{"compound": "beta-PbO2", "space_group": "#136", "system": "uniaxial [100] strain of +0.75%", "method": "r2SCAN+rVV10", "cell volume per atom [A^3/atom]": 14.2, "observed": "unstrained PbO2 (P42/mnm): volume 13.87 Å³/atom (diffraction)"}
{"compound": "RbScO2 (rubidium scandium oxide)", "space_group": "#194", "method": "r2SCAN", "calculated energy gap [eV]": 4.01}
{"compound": "CrCu3 intermetallic", "space_group": "#221", "method": "rVV10", "remark": "not the ground state", "DOS within ~0.2 eV of EF [states/eV per atom]": 0.639, "Fermi velocity averaged over the Fermi surface [10⁵ m/s]": 3.918, "spin polarization around the Fermi energy [%]": 1.90, "max. atomic spin moment ms [Bohr magnetons]": 3.409}
{"compound": "InGaAl3N5", "space_group": "Imm2", "method": "r2SCAN", "CBM effective mass [m_0]": 0.27}
{"compound": "Li2InScSe3S", "space_group": "#1", "method": "r2SCAN+SOC", "remark": "doubtful: it includes the strain energy of another functional's geometry", "formation enthalpy [eV atom⁻¹]": -1.38}
{"compound": "ordered MgTe0.75S0.25", "space_group": "#8", "method": "GW (G0W0@HSE06)", "calculated lowest direct band-gap energy E_dir [eV]": 3.361}
{"compound": "IrPdCuGa intermetallic", "space_group": "#216", "method": "rev-vdW-DF2", "compression modulus [GPa]": 199}
{"compound": "RbNaSc2S4 (rubidium sodium scandium sulfide)", "space_group": "#187", "method": "PBEsol", "direction-averaged hole mass mh (harmonic mean) [m_0]": 0.555, "modulus of rigidity (Hill average) [GPa]": 31.13, "Young's modulus (Voigt–Reuss–Hill average) [GPa]": 78.22, "C11 [GPa]": 104.2, "C12 [GPa]": 32.30}
{"compound": "Ba3CdO4 (barium cadmium oxide)", "space_group": "#65", "system": "constrained to the Ba3SrO4 lattice", "method": "SOGGA", "calculated lowest direct band-gap energy E_dir [eV]": 1.528}
{"compound": "Ag10CoNi intermetallic", "space_group": "#139", "method": "r2SCAN", "remark": "without LO-TO splitting", "ω_max(Γ) [cm^-1]": 209}
{"compound": "rock-salt BaO", "space_group": "Fm-3m", "system": "-1% biaxial strain in the (001) plane", "method": "LDA", "energy relative to the unstrained structure [meV atom⁻¹]": 2.503, "mean in-plane normal stress in the tension-positive convention [GPa]": -1.901}
{"compound": "GaO (gallium oxide)", "space_group": "#71", "method": "HSE06", "calculated energy gap [eV]": 3.12}
{"compound": "SrZn2AlGe (strontium zinc aluminum germanide)", "space_group": "#42", "method": "HSE06", "cell volume per atom [A^3/atom]": 20.7}
{"compound": "AuBiOTe", "space_group": "#67", "method": "PBEsol", "ΘD (elastic) [K]": 189.9}
{"compound": "Ta4Nb3 intermetallic", "space_group": "#191", "system": "-2.4% (0001) biaxial strain", "method": "LDA", "DOS within ~0.2 eV of EF [states/eV per atom]": 0.859}
{"compound": "CsK4CuO2S", "space_group": "#123", "method": "MACE-MPA-0 (machine-learned potential)", "formation enthalpy [eV atom⁻¹]": -1.09}
{"compound": "GeTe", "space_group": "#156", "method": "LDA", "cell volume per atom [A^3/atom]": 28.3, "observed": "GeTe (Fm-3m): volume 27.16 Å³/atom (diffraction)"}
{"compound": "CuMg3Zn2 intermetallic", "space_group": "#38", "method": "HSE06", "DOS within ~0.2 eV of EF [states/eV per atom]": 0.300}
{"compound": "Zr2PdNi3Al2 intermetallic", "space_group": "#156", "method": "EAM (force field)", "modulus of rigidity (Hill average) [GPa]": 19.55, "Young's modulus (Voigt–Reuss–Hill average) [GPa]": 55.49, "C11 [GPa]": 132.0, "C12 [GPa]": 115.4, "C13 [GPa]": 88.13, "C33 [GPa]": 188.6}
{"compound": "HfNiGe2 (hafnium nickel germanide)", "space_group": "#129", "method": "PBEsol", "cell volume per atom [A^3/atom]": 15.5}
{"compound": "HfTiZr2N (hafnium titanium zirconium nitride)", "space_group": "#47", "method": "HSE06", "calculated energy gap [eV]": 0.00}
{"compound": "K2SbO3F", "space_group": "#107", "method": "SevenNet-0 (machine-learned potential)", "remark": "without LO-TO splitting", "ω_max(Γ) [cm^-1]": 678}
{"compound": "LaPdInGa2 intermetallic", "space_group": "#22", "method": "HSE06", "calculated energy gap [eV]": 0.00}
{"compound": "Li2MgSnSe4 (lithium magnesium tin selenide)", "space_group": "#10", "method": "HSE06", "formation enthalpy [eV atom⁻¹]": -1.01}
{"compound": "K2PdCl4 (potassium palladium chloride)", "space_group": "#123", "method": "r2SCAN", "formation enthalpy [eV atom⁻¹]": -1.61, "observed": "formation enthalpy -1095 kJ/mol, or -1.621 eV/atom (298.15 K)"}
{"compound": "Sr2SCl2", "space_group": "#166", "method": "r2SCAN+D3(BJ)", "cell volume per atom [A^3/atom]": 29.7}
{"compound": "CaTi2Au3 intermetallic", "space_group": "#123", "method": "PBEsol", "density [g/cm3]": 10.80, "mean nearest-neighbor separation [Å]": 2.820, "lattice parameter a [Å]": 3.328, "c-axis lattice parameter [Å]": 10.09, "average distance from the Au site to its first coordination shell [Å]": 2.891}
{"compound": "Fr2CsK3Cl6 (francium cesium potassium chloride)", "space_group": "#12", "method": "HSEsol+SOC", "calculated lowest direct band-gap energy E_dir [eV]": 5.702}
{"compound": "CsRb2BiF6 (cesium rubidium bismuth fluoride)", "space_group": "#146", "system": "+0.5% (0001) biaxial strain", "method": "r2SCAN", "static dielectric constant κ": 6.4}
{"compound": "Cs2GeP2", "space_group": "#72", "system": "(100) in-plane biaxial strain of -3.6%, no out-of-plane cell relaxation", "method": "PBEsol", "energy relative to the unstrained structure [meV atom⁻¹]": 17.95, "mean in-plane normal stress in the tension-positive convention [GPa]": -2.610}
{"compound": "Cu3AgGe2S4Te2", "space_group": "P1", "method": "SG4", "cell volume per atom [A^3/atom]": 21.2}
{"compound": "Ge6SiO8", "space_group": "#216", "method": "r2SCAN", "lowest Γ-point phonon frequency excluding acoustic modes (imaginary reported as negative) [cm^-1]": -157.1}